{"compound": "monoclinic YGa2Al2N5", "space_group": "Cm", "method": "r²SCAN", "remark": "doubtful: it includes the strain energy of another functional's geometry", "formation energy from the elements [eV per atom]": -0.96}
{"compound": "rhombohedral Li6MoO6", "space_group": "R-3", "method": "PBEsol", "remark": "doubtful", "m_h* (harmonic average over directions) [m_0]": 1.076}
{"compound": "tetragonal Mn2Fe2CoNi3", "space_group": "P4mm", "system": "(001) biaxial strain, ε = -1.5%", "method": "PET-OMat-S (machine-learned potential)", "mean atomic volume [Å³/atom]": 10.9}
{"compound": "hexagonal CdTe", "system": "under an applied pressure of 1.5 GPa", "method": "PBE", "volume change [%]": -3.793}
{"compound": "MgZnSe2", "space_group": "P3m1", "system": "P3m1 order with 50% unlike pairs", "method": "LDA", "E_rel (reference: P3m1 ordering, 38% unlike pairs) [meV per atom]": 2.054}
{"compound": "orthorhombic ordered Sn0.125Si0.375Ge0.5", "space_group": "Amm2", "system": "(010) biaxial strain, ε = -2.4%", "method": "HSE06", "calculated direct band gap [eV]": 0.293}
{"compound": "tetragonal Ba3Hf3Al2As2", "space_group": "P-4m2", "method": "SevenNet-l3i5 (machine-learned potential)", "remark": "without LO-TO splitting", "top zone-centre optical mode [cm⁻¹]": 267}
{"compound": "3R-NbSe2", "system": "(0001) biaxial strain, ε = -4.5%", "method": "optB88-vdW", "density of states N(E) averaged over approximately E_F ± 0.2 eV [states/eV per atom]": 0.890, "mean carrier speed at the Fermi energy [10⁵ m/s]": 2.487, "E(ε) − E(0) [meV per atom]": 54.61, "mean in-plane stress σ_∥ (positive = tensile) [GPa]": -9.020}
{"compound": "orthorhombic TiSiO4", "space_group": "Imm2", "system": "under an applied pressure of 7.5 GPa", "method": "r²SCAN", "average electron effective mass [m_0]": 2.88}
{"compound": "rhombohedral IrAg", "space_group": "R-3m", "method": "LDA", "magnetization M [Bohr magnetons per atom]": 0.00}
{"compound": "Hf3SnO8", "space_group": "Pmm2", "method": "HSE06@PBE", "calculated VBM–CBM gap [eV]": 4.22}
{"compound": "tetragonal ordered Hf0.6Ti0.4N", "space_group": "I4/mmm", "method": "PBE", "formation energy from the elements [eV per atom]": -1.90}
{"compound": "monoclinic PdNiTe4", "space_group": "P2/m", "system": "(001) biaxial strain, ε = +3%", "method": "LDA (VWN)", "density of states N(E) averaged over approximately E_F ± 0.2 eV [states/eV per atom]": 0.509}
{"compound": "tetragonal Cu2ZnHfS4", "space_group": "I-4", "system": "+2% uniaxial deformation along [110], cell otherwise fixed", "method": "PBEsol", "E(ε) − E(0) [meV per atom]": 2.508, "axial stress under uniaxial loading (tensile positive) [GPa]": 2.230}
{"compound": "tetragonal Re3MoO12", "space_group": "P4/mmm", "method": "PET-MAD-S 1.6 (machine-learned potential)", "mean atomic volume [Å³/atom]": 13.2}
{"compound": "YGa2", "space_group": "P6/mmm", "system": "-3% uniaxial strain along [0001]", "method": "LDA", "mean atomic volume [Å³/atom]": 19.4, "lab value": "unstrained YGa2 (P6/mmm): volume = 21.10 Å³/atom (diffraction)"}